Simulation summary

compound & symmetry & system & functional & remark & result & expt. \\
\hline
CuPd2Zr & I4/mmm, tetragonal & - & DFT-HSE06 & doubtful: it includes the strain energy of another functional's geometry & enthalpy of formation -0.74 eV/atom & - \\
GeNi7 & Fm-3m, cubic & - & SCAN+rVV10 & - & density of states within about 0.2 eV of the Fermi energy 0.661 states/eV per atom; spin polarization near the Fermi level -53.19 %; largest atomic spin magnetic moment 0.816 μB & - \\
C10H8N6 & P21/c & - & r²SCAN+D4 & - & hole effective mass (harmonic mean over directions) 3.335 m_0 & - \\
F6HfNa2 & Immm, orthorhombic & - & SevenNet-l3i5 (machine-learned potential) & - & B_0 49 GPa & - \\
Sb3Sn & R-3m, rhombohedral & - & DFT-HSE06 & - & density of states within about 0.2 eV of the Fermi energy 0.264 states/eV per atom & - \\
S6SnTaV & P-31c, trigonal & - & rev-vdW-DF2 & - & magnetic moment per atom 0.11 μB per atom & - \\
NbS & P63/mmc, hexagonal & started as wurtzite & DFT-PBEsol & - & Fermi velocity averaged over the Fermi surface 3.693 10⁵ m/s; ΔE relative to the NiAs-type structure 536.8 meV/atom & - \\
IrPY & P-6m2, hexagonal & - & DFT-r2SCAN & - & B_0 147 GPa & - \\
Te & Pm-3m & at 1.5 GPa & r²SCAN-L & - & density of states within about 0.2 eV of the Fermi energy 0.567 states/eV per atom; Fermi velocity averaged over the Fermi surface 15.45 10⁵ m/s & - \\
Bi4HfPt4Zr2 & I-42m, tetragonal & +1.12% shear strain between [100] and [001] & DFT-HSE06 & - & calculated band gap E_g 0.63 eV & - \\
GeMn2Rh3 & P63/mmc, hexagonal & on the lattice of Mn2Co3Ge & PBEsol+DMFT & - & largest local d moment surviving at long times in the paramagnet 3.573 μB; largest unscreened (instantaneous) d-shell local moment 3.730 μB & - \\
GaNiPdTi & F-43m, cubic & - & DFT-PBEsol & - & volume per atom 13.6 Å³/atom & - \\
Al2CoFe & P4/mmm, tetragonal & - & HLE17 & doubtful & calculated band gap E_g 0.00 eV & - \\
Ge2PbSi5 & Pmm2, orthorhombic & at 2 GPa & B1WC & - & calculated band gap E_g 0.52 eV & - \\
CO2 & Pa-3, cubic & at 6 GPa & r²SCAN+D3(BJ) & - & volume per atom 10.9 Å³/atom & CO2 (Pa-3) at ambient pressure: volume 14.82 Å³/atom (150 K, diffraction) \\
ordered Zr1.5Ti0.5NbGe2 & Amm2, orthorhombic & - & PET-OMat-S (machine-learned potential) & - & volume per atom 18.2 Å³/atom & - \\
Ag3Se4V & Imm2, orthorhombic & - & BEEF-vdW & doubtful: it includes the strain energy of another functional's geometry & enthalpy of formation -0.18 eV/atom & - \\
fluorite-type Cl2Sr & Fm-3m, cubic & - & rev-vdW-DF2 & - & calculated smallest direct gap 5.304 eV & band gap 7.5 eV (Cl K and L2) \\
Sr2YScCu4Zn4 & C2/m & - & PET-OMat-S (machine-learned potential) & - & arithmetic mean of the Voigt and Reuss shear moduli 17.83 GPa; polycrystalline Young's modulus (Hill) 47.95 GPa; Hill-averaged Poisson ratio 0.345; longitudinal wave speed c_L in a polycrystal 3.711 km s⁻¹; polycrystalline shear wave velocity 1.806 km s⁻¹; elastic Debye temperature θ_D 219.4 K & - \\
GaMo & Pnma, orthorhombic & - & DFT-PBEsol & - & enthalpy of formation 0.11 eV/atom & - \\
Ag3La4Pd & Pmm2, orthorhombic & -0.75% biaxial strain in the (001) plane & DFT-r2SCAN & - & a 4.009 Å; b-axis length 4.856 Å; lattice parameter c 11.46 Å; ρ 7.332 g/cm^3; average nearest-neighbor distance 3.083 Å; minimum distance from La to its nearest neighbors 3.081 Å & - \\
Ag6Cu & R-3, rhombohedral & - & DFT-r2SCAN & - & elastic stiffness coefficient c33 170.6 GPa; elastic stiffness coefficient c44 24.83 GPa; Hill-averaged Poisson ratio 0.381; longitudinal wave speed c_L in a polycrystal 3.784 km s⁻¹; polycrystalline shear wave velocity 1.657 km s⁻¹; elastic Debye temperature θ_D 218.7 K & - \\
Cl4Li2Mn & I-42m, tetragonal & spins up-up-down & MS0 & - & magnetic moment per atom 0.24 μB per atom & - \\
Pb5SrTe6 & C2/m, monoclinic & -1.5% biaxial strain in the (001) plane & DFT-HSE06 & - & a 7.906 Å; b-axis length 13.70 Å; lattice parameter c 8.124 Å; ρ 7.540 g/cm^3; average nearest-neighbor distance 3.241 Å; minimum distance from Sr to its nearest neighbors 3.291 Å & - \\